rocksalt PbTe (Fm-3m), (001) face, 16.1 Å film; WC; theoretical smallest valence-to-conduction band gap at the same k-point 0.847 eV; vs experimental value: bulk PbTe (rocksalt, Fm-3m): smallest direct gap 0.32 eV (300 K)
orthorhombic Al2SeS (Pmn2_1), (100) face, 9.4 Å film; DFT (PBE); electron affinity (EA) 4.1 eV
15R-ZnS (R3m), Ga substituting for Zn (site 3 of 5), 5% Ga; DFT (PBEsol); lattice parameter along the a axis 3.802 Å; lattice parameter c 46.66 Å; mean dopant-site bond length (CN = 4) 2.422 Å; change in average atomic volume 1.188 %
trigonal ZnSiN2 (P3m1), indium replacing silicon (In_{Si}), under -0.75% of biaxial strain in the (0001) plane (on the ordered crystal's own axes), 11.1% In; PBEsol0; theoretical HOMO-LUMO gap 0.000 eV
cubic antiperovskite Ba3NBi; r2SCAN meta-GGA; mean atomic volume 34 Å3/atom
tetragonal MgZnO2 (P4/mmm); DFT (PBEsol); frequency of the highest optical mode at Γ in the computed cell 494.0 1/cm; energy relative to the composition-weighted average of ZnO and MgO in their Fm-3m forms -8.632 meV per atom
SnGe4Si (P3m1), (11-20) surface, 8.3 Å film, hydrogen-capped; HSE06 hybrid DFT; electron affinity (EA) 3.4 eV
hexagonal Cu3Ga (P6_3/mmc), (0001) face, 4.3 Å film; r2SCAN meta-GGA (remark: doubtful); density of electronic states g(E) within roughly 0.2 eV on either side of the Fermi level 0.262 states/eV per atom
orthorhombic SrCuO2 (Cmcm), (001) face, 4.0 Å film; DFT (PBEsol); theoretical band gap Eg 0.4 eV; vs experimental value: bulk SrCuO2 (Cmcm): band gap 1.42 eV (single crystal, 300 K, polarized absorption)
α-cristobalite-like CO2, (100) face, 6.0 Å film; DFT-LDA; surface formation energy 0.0 J m-2
monoclinic Li3Ga2AlO6 (C2/m); DFT (PBEsol); average nearest-neighbor distance around O (CN = 6) 2.051 Å
RhCo (P-6m2), (11-20) surface, 5.2 Å film; DFT (PBEsol); density of electronic states g(E) within roughly 0.2 eV on either side of the Fermi level 1.447 states/eV per atom; spin polarisation near the Fermi level -38.97 %; max. atomic spin moment ms 2.020 μB
rock-salt ZrN (Fm-3m), (001) surface, 9.1 Å film; r2SCAN meta-GGA; surface formation energy 1.6 J m-2
HfWNi4 (C2/m); DFT (PBEsol); ΔEf -0.3 eV atom⁻¹
rhombohedral Si2CGe (R3m); BLYP (remark: doubtful: it includes the strain energy of another functional's geometry); ΔEf 0.5 eV atom⁻¹
monoclinic Si7Ge (Cm); r2SCAN meta-GGA; theoretical widest band gap in the vicinity of the Fermi level 0.565 eV; theoretical HOMO-LUMO gap 0.565 eV